When P4/mmm TiAl(101) on F-43m BAs(111)A, fit 3 is calculated with r2SCAN+rVV10 (remark: this method failed a lab check: work of separation), the separation work is 2.99 J/m^2.
We ran r2SCAN+rVV10 with HSE06 band edges on Fm-3m KI(100) on R-3c Ba3W2O9(01-12) and found that its valence band step from Ba3W2O9 to KI is 1.62 eV and its conduction band step from Ba3W2O9 to KI is 1.41 eV.
When NaBr(100) covered by AuSn4(110), lattice match 2 is calculated with r2SCAN+rVV10 (remark: this method failed a lab check: work of separation), the separation work is 0.241 J/m^2.
When P6/mmm TaB2(10-12) on Pbam Ti9Se2(010) is calculated with r2SCAN+rVV10, the separation work is 2.88 J/m^2, the minimum distance across the interface d_min is 2.21 Å and the work function of TaB2 minus that of Ti9Se2 is 0.124 eV.
When Ti(10-11)/MoSSe monolayer (Se side down) is calculated with r2SCAN+rVV10 (remark: the sheet didn't stay whole), the unrelaxed work of adhesion is 2.57 J/m^2, the out-of-plane spacing between the 2D layer and the electrode is 1.92 Å, the WF of the contact is 4.05 eV and the vacuum level shift on adding the 2D layer is 1.16 eV.
When BaY on amorphous HfO2 is calculated with r2SCAN (remark: a learned potential made the glass), the electrode work function (WF) after interface cleavage is 2.50 eV.
When ErIr2Pt (space group #123) is calculated with PBEsol, the elastic shear modulus is 127 GPa and the Young's modulus of elasticity is 324 GPa.
When HfTaC2 (space group #166) is calculated with r2SCAN, the elastic shear modulus is 220 GPa and the Young's modulus of elasticity is 528 GPa. Experimentally, HfTaC2 (alloy, Fm-3m) has a Young's modulus of 559.3 GPa.